- GaAlO3 in R-3: PET-OMAD-S (machine-learned potential) volume per atom 9.1 Å³/atom
- potassium orthovanadate in No. 121, at 4 gigapascals: DFT (PBE) volume per atom 19.0 Å³/atom; vs measured: K3VO4 (I-42m) at ambient pressure: volume 17.82 Å³/atom (diffraction)
- Cd2Zn3O5 in No. 160: DFT (PBE) volume per atom 14.0 Å³/atom
- Pb4C3Ge in No. 115: DFT-LDA volume per atom 19.8 Å³/atom
- silica in No. 9, uniaxially strained by -2.4% along [010]: PET-OMat-S (machine-learned potential) volume per atom 15.3 Å³/atom; vs measured: unstrained SiO2 (Cc): volume 14.74 Å³/atom (diffraction)
- MgZnO2 in No. 156, (0001)-plane biaxial strain: +0.8%: DFT (PBE) volume per atom 12.4 Å³/atom
- Cr2CGe MAX phase in P63/mmc: rSCAN volume per atom 11.0 Å³/atom
- Nb2CoAlS2 in Pm: DFT (PBE) volume per atom 15.3 Å³/atom
- TaNbS4 in P-3m1: PBE+D3(BJ) volume per atom 18.4 Å³/atom
- GeSi9 in I-4m2, -1.6% uniaxial strain along [100]: GFN1-xTB (tight binding) volume per atom 22.0 Å³/atom
- niobium iron antimonide in No. 216: rVV10 volume per atom 18.2 Å³/atom
- Sr3CoTa2O9 in No. 5: PBE+U volume per atom 13.2 Å³/atom
- Hf3CN2 in No. 164, uniaxially strained by +1% along [0001]: PET-OMat-S (machine-learned potential) volume per atom 12.0 Å³/atom
- Cu2GaAlTe4 in I-4, +0.5% biaxial strain in the (001) plane: DFT (PBEsol) volume per atom 27.0 Å³/atom
- Hf2ZrSiO8 in No. 115: DFT (PBE) volume per atom 10.9 Å³/atom
- CuAu-ordered InGaSb2: vdW-DF volume per atom 35.6 Å³/atom
- Cd2SSe in No. 115, (110)-plane biaxial strain: +3%: DFT-LDA volume per atom 26.3 Å³/atom
- Pb3SnRu2O9 in No. 123: DFT (PBEsol) volume per atom 12.6 Å³/atom
- BiAsSe4 in No. 88: SevenNet-l3i5 (machine-learned potential) volume per atom 26.7 Å³/atom
- orthorhombic platinum silicide in No. 62, (010)-plane biaxial strain: -1.5%: DFT (PBEsol) volume per atom 14.7 Å³/atom; vs measured: unstrained PtSi (Pnma): volume 14.79 Å³/atom (diffraction)
- Ru5Cu2Al3 in P2/m, at 10 GPa: DFT (PBEsol) volume per atom 12.4 Å³/atom
- rubidium hexafluorohafnate in No. 164: DFT (PBE) volume per atom 18.4 Å³/atom; vs measured: volume 17.43 Å³/atom (diffraction)
- wurtzite cadmium sulfide in No. 186: WC volume per atom 24.5 Å³/atom; vs measured: volume 25.12 Å³/atom (diffraction)
- rock-salt SnSb in Fm-3m: WC volume per atom 28.2 Å³/atom; vs measured: volume 28.79 Å³/atom (diffraction)
- Hf2ZrTiO8 in No. 3, (001)-plane biaxial strain: -2%: DFT (PBEsol) volume per atom 13.1 Å³/atom
- Ga3AlAs4 in P-4m2: PET-MAD-S 1.6 (machine-learned potential) volume per atom 22.9 Å³/atom
- PZT 50/50 in No. 25, (010)-plane biaxial strain: +1%: DFT (PBEsol) volume per atom 13.7 Å³/atom
- SbTaP2I2 in No. 187, at 0.5 gigapascals: DFT-LDA volume per atom 25.6 Å³/atom
- Mo4GaSe8 in F-43m: MACE-MPA-0 (machine-learned potential) volume per atom 21.0 Å³/atom; vs measured: volume 20.42 Å³/atom (300 K, diffraction)
- LiOsCa2O6 in No. 225, at 6 gigapascals: DFT (PBE) volume per atom 10.9 Å³/atom
- Ge6STe5 in No. 1: DFT (PBEsol) volume per atom 25.1 Å³/atom
- Pd3CuSn4 in No. 164: r2SCAN meta-GGA volume per atom 19.7 Å³/atom